Calculated properties

When Na2Mg(CO3)2 (R-3) is measured, the bulk modulus is 68.6 GPa (single crystal, synchrotron single-crystal XRD in a diamond-anvil cell). Calculations on eitelite Na2Mg(CO3)2 with HSE06, Reuss's bound, as under hydrostatic pressure yield a bulk elastic modulus of 65 GPa.

Experiment gives CsCuZrS3 (Cmcm) a = 3.781 Å (single crystal, 293 K, single-crystal X-ray diffraction, on the paper's own axes). Calculations on CsCuZrS3 (#63) with vdW-DF2 yield a unit cell dimension a of 3.905 Å, a b of 15.748 Å and a lattice constant c of 10.140 Å.

Experiment gives LiCl (Fm-3m) a band gap of 9.3 eV (NaCl structure). With B3LYP, we obtain for rock-salt LiCl (Fm-3m) (on the r2SCAN structure) a calculated direct band gap of 8.21 eV.

With revPBE, we obtain for chalcocyanite (CuSO4) (remark: it relaxed far from the starting structure; in its own antiferromagnetic order) a net spin moment of 0.00 μB per atom.

Calculations on V (#229) with DFT (PBE) yield a spin contribution to the V magnetic moment of 0.00 μB.

As measured, ZnSnSb2 (I-42d) has a = 6.28, c = 12.56 Å (chalcopyrite). With HSE06 hybrid DFT, we obtain for ZnSnSb2 (I-42d) a unit cell dimension a of 6.321 Å and a lattice constant c of 12.680 Å.

Calculations on NiTa2O6 (P42/mnm) with revPBE+D3 (remark: D3 may have made this false) yield a calculated band gap Eg of 1.54 eV.

With r2SCAN+D4, we obtain for mixed-valence perovskite CsAuCl3 a calculated band gap Eg of 0.69 eV.

In experiments on KTaO3 (Pm-3m), the smallest direct gap is 4.35 eV (single crystal, spectroscopic ellipsometry). Calculations on KTaO3 (Pm-3m) (on the r2SCAN structure) with G0W0@r2SCAN yield a calculated direct band gap of 4.69 eV.

Experiment gives LiAl(PO4)(OH) (P-1) a volume of 8.90 Å³/atom (diffraction). With DFT (PBE), we obtain for montebrasite (LiAl(PO4)(OH)) an average volume per atom of 9.3 A^3/atom.

With MS2, we obtain for NaAsS2 (#14) a ΔHf of -0.69 eV atom⁻¹.

In experiments on Bi2Fe4O9 (Pbam), the volume is 13.43 Å³/atom (diffraction). With DFT (PBE), we obtain for mullite-type Bi2Fe4O9 an average volume per atom of 14.0 A^3/atom.